DFT results

formula, space group, system, functional, remark, net magnetic moment μ [μB per atom], experimental value
monoclinic HfVPtS6, "Cm, #8", -, HISS, -, 0.11, -
monoclinic RhMnNi2Se8, "C2/m, #12", at 4 GPa, r2SCAN, not the ground state, 0.23, -
Co10CuPd, P-6m2, -, r2SCAN, -, 1.50, -
monoclinic Cu2Co2TeO6, "C2/m, #12", -, r²SCAN+rVV10, -, 0.55, -
alpha-NiMoO4, -, +1.6% biaxial strain in the (100) plane, B3PW91, -, 0.33, -
tetragonal MnNiZn6, "I4/mmm, #139", -, PBEsol, -, 0.00, -
rhombohedral Na2Mn3Cl8, "R-3m, #166", spins up-up-down, HSE06, -, 0.38, -
cubic perovskite SrFeO3, -, "+2% biaxial strain in the (111) plane, other dimensions held", HSE06, -, 0.80, "unstrained SrFeO3 (Pm-3m): saturation moment per atom = 0.7 μB (in a saturating field, 4 K, pulsed-field magnetization along [111])"
tetragonal Pd3NiCu2, "P4/mmm, #123", -, r2SCAN, -, 0.24, -
CaCu5-type LaNi5, P6/mmm, -, r²SCAN+SOC, -, 0.27, -
trigonal Ca2MnI6, "P-31m, #162", at 1 GPa, HSE06, -, 0.56, -
monoclinic NpSi, "P21/m, #11", +4.5% biaxial strain in the (100) plane, PBEsol, -, 0.00, -
Ir5Co7, P3m1, -, PBEsol, not the ground state, 0.95, -
orthorhombic GdAuOS, "Cmme, #67", -, r2SCAN, -, 1.75, -
fct FePt, -, at 8 GPa, HSE06, -, 1.79, FePt (P4/mmm) at ambient pressure: net moment = 1.7 μB/atom
orthorhombic Fe5Ge2, "Ibam, #72", +2% biaxial strain in the (001) plane, r2SCAN, doubtful: it relaxed to a cell whose proportions differ from the given one's by over 8%, 1.87, -
cubic Laves phase UAl2, -, +1% uniaxial strain along [001], HISS, -, 1.06, -
orthorhombic Mn2Zn5Ga, "Pbam, #55", -, MS0, -, 0.78, -
EuHgPb, P63mc, -, PBEsol+U, -, 2.35, -
rhombohedral Co3Al2, "R-3m, #166", -, PBEsol, -, 0.51, -
tetragonal Ba2MnTeO6, "P4/mmm, #123", P4/mmm order with 67% unlike pairs, HISS, -, 0.49, -
trigonal V3S2Te4, "P3m1, #156", on the lattice of Nb3S2Te4, r²SCAN+rVV10, -, 0.35, -
trigonal Mo2V2STe7, "P3m1, #156", -, TASK, -, 0.18, -
tetragonal Sc2FeZn4Ge2, "I4/mmm, #139", spins ferromagnetic, HSE06, -, 0.26, -
monoclinic La2Mn2CGa2, "C2/m, #12", -, r2SCAN, -, 0.66, -
β-oxygen (O), -, -, rVV10+SOC, -, 1.00, -
MnCu4Zn5, P4/mmm, -, LDA, -, 0.23, -
tetragonal CrPt4NiP, "P4/mmm, #123", -, r2SCAN, -, 0.47, -
tetragonal Mn3CoNi4, "P4/mmm, #123", +1.5% biaxial strain in the (001) plane, r2SCAN, -, 1.90, -
Fe9Al2Ga, C2/c, -, PBEsol, -, 1.46, -
tetragonal Fe5Pt4Ni4, "I4/m, #87", -, BEEF-vdW, -, 1.38, -
hexagonal VSe, "P63/mmc, #194", -, r²SCAN+SOC, not the ground state, 1.49, -